First-principles data

hexagonal neptunium tribromide (NpBr<sub>3</sub>) (space group P6<sub>3</sub>/m, no. 176) by HSE06 hybrid DFT → theoretical band gap 3.31 eV
triclinic C<sub>10</sub>H<sub>7</sub>Br<sub>2</sub>NO<sub>3</sub>S (space group P-1, no. 2) by rVV10 → theoretical band gap 2.46 eV
triclinic C<sub>8</sub>CrTa<sub>4</sub>WZr<sub>2</sub> (space group P-1, no. 2), (001) biaxial strain, ε = +1.5% by HSE06 hybrid DFT → theoretical band gap 0.00 eV
trigonal Hf<sub>2</sub>S<sub>4</sub>SnTe<sub>2</sub> (space group P3m1, no. 156), (0001) biaxial strain, ε = -1.6% by revTPSS → theoretical band gap 0.00 eV
monoclinic Hg<sub>5</sub>Se<sub>4</sub>SnTe<sub>2</sub> (space group Pm, no. 6), using the Pb<sub>5</sub>SnSe<sub>4</sub>Te<sub>2</sub> cell parameters by DFT (PBEsol) → theoretical band gap 0.00 eV
tetragonal AgIn<sub>2</sub>LiSe<sub>4</sub> (space group I-4, no. 82), ε<sub>biax</sub> = +2% in the (100) plane, all other strains zero by HSE06 hybrid DFT → theoretical band gap 1.72 eV
trigonal Ag<sub>3</sub>Co<sub>6</sub>Ru (space group P3m1, no. 156), uniaxial [1-100] strain of +2.4% by HSE06 hybrid DFT → theoretical band gap 0.00 eV
V5Ir (space group Cmmm) by rVV10 → theoretical band gap 0.00 eV
monoclinic O<sub>5</sub>SnW (space group C2, no. 5), +3% uniaxial deformation along [010], cell otherwise fixed by M06-2X → theoretical band gap 7.10 eV
triclinic BrClIY (space group P-1, no. 2) by DFT (PBEsol) → theoretical band gap 2.52 eV
rhombohedral ordered Zr<sub>0.25</sub>Hf<sub>0.75</sub>Se<sub>2</sub> (space group R-3m, no. 166) by HSE06 hybrid DFT → theoretical band gap 1.00 eV
orthorhombic Al<sub>2</sub>HfNi<sub>2</sub>Pd<sub>2</sub>Ti (space group Pmn2<sub>1</sub>, no. 31), (001) biaxial strain, ε = +1% by r2SCAN meta-GGA → theoretical band gap 0.00 eV
monoclinic C<sub>10</sub>H<sub>8</sub>I<sub>2</sub>N<sub>2</sub>Pt (space group C2/c, no. 15), pressurized to 1 GPa by HSE06+D3 → theoretical band gap 2.48 eV
trigonal ordered HfS<sub>0.5</sub>Se<sub>1.5</sub> (space group P3m1, no. 156), (0001) biaxial strain, ε = -3% by HSE06 hybrid DFT → theoretical band gap 0.71 eV [experiment: unstrained HfS0.5Se1.5 (alloy, P-3m1): band gap = 1.35 eV (300 K, optical absorption edge)]
RuIn3 (space group P42/mnm) by DFT-LDA → theoretical band gap 0.21 eV
triclinic C10H12Cl2AgN4O2 (space group P-1, triclinic), at 6 GPa by optB86b-vdW → theoretical band gap 0.00 eV
cubic Ba<sub>2</sub>O<sub>6</sub>SnTi (space group Fm-3m, no. 225), uniaxial [110] strain of -3% by HSE06 hybrid DFT → theoretical band gap 4.64 eV
Mg2Si (space group Pnma), +1.6% uniaxial strain along [001] by HSEsol → theoretical band gap 0.00 eV [experiment: unstrained Mg2Si (antifluorite, Fm-3m): band gap = 0.77 eV (0 K, indirect)]
tetragonal Nb<sub>3</sub>Ru<sub>4</sub>Ti (space group I4/mmm, no. 139) by HSE06 hybrid DFT → theoretical band gap 0.00 eV
orthorhombic AlCu<sub>2</sub>GaSe<sub>4</sub> (space group Aem2, no. 39) by SG4 → theoretical band gap 0.00 eV [experiment: CuAl0.5Ga0.5Se2 (alloy): band gap = 2.21 eV (single crystal, 10 K, from A exciton series, wavelength-modulated reflectivity)]
orthorhombic MgNOSc (space group Pbcm, no. 57), pressurized to 3 GPa by HSE06 hybrid DFT → theoretical band gap 2.72 eV
monoclinic BCuSSe (space group Cc, no. 9), (100) biaxial strain, ε = +1.6% by TASK → theoretical band gap 2.01 eV
tetragonal Al<sub>4</sub>Ni<sub>5</sub>W (space group P4/mmm, no. 123) by HSE06 hybrid DFT → theoretical band gap 0.00 eV
tetragonal AgCrLiO<sub>4</sub> (space group I-4, no. 82) by SCAN0 → theoretical band gap 4.06 eV